First-principles data

[r2SCAN] orthorhombic AuHgZn2As2Br2 (Pmma, #51): magnetization M = 0.00 Bohr magnetons per atom
[r2SCAN+U] triclinic Li12ZnFe3(HPO4)4(PO4)4 (P-1, #2) (remark: the magnetic order is undecided): magnetization M = 0.07 Bohr magnetons per atom
[r2SCAN] hexagonal Sc2Co3Ru intermetallic (P63/mmc, #194): magnetization M = 0.70 Bohr magnetons per atom
[r2SCAN] trigonal Mn4FeGe3 (manganese iron germanide) (P-31m, #162): magnetization M = 1.88 Bohr magnetons per atom [observed: Mn0.8Fe0.2Ge0.6 (alloy, P63/mcm): saturation moment per atom = 1.469 μB (saturation moment per metal atom)]